Computed values

## BaAsH (space group #160)
HSE06 results
calculated minimum direct band gap: 1.897 eV

## RbAgS (space group #187)
rSCAN results
calculated minimum direct band gap: 0.670 eV

## Al4PAs3 (space group R3m), at 6 GPa
evGW0@r²SCAN results
calculated minimum direct band gap: 2.935 eV

## RbP3 (space group #140)
M06-SX results
calculated minimum direct band gap: 2.095 eV

## BaSiN2 (space group #122), +2.4% biaxial strain in the (110) plane
HSE06 results
calculated minimum direct band gap: 3.755 eV
strain energy: 7.734 meV/atom
average of the two in-plane principal stresses (tension taken as positive): 3.533 GPa
measured: unstrained BaSiN2 (Cmce): optical gap 4.1 eV (roughly, at an unstated temperature)

## MgCd3S2Se2 (space group #160), -2% biaxial strain in the (0001) plane
HSE06 results
calculated minimum direct band gap: 1.264 eV
strain energy: 7.253 meV/atom
average of the two in-plane principal stresses (tension taken as positive): -2.834 GPa

## Sr3Bi2O8 (space group #166)
HSE06 results
calculated minimum direct band gap: 2.891 eV
hole eff. mass (directional harmonic avg.): 1.024 m_0

## CsBrCl2 (caesium dichlorobromide) (space group #194)
rSCAN results
calculated minimum direct band gap: 2.827 eV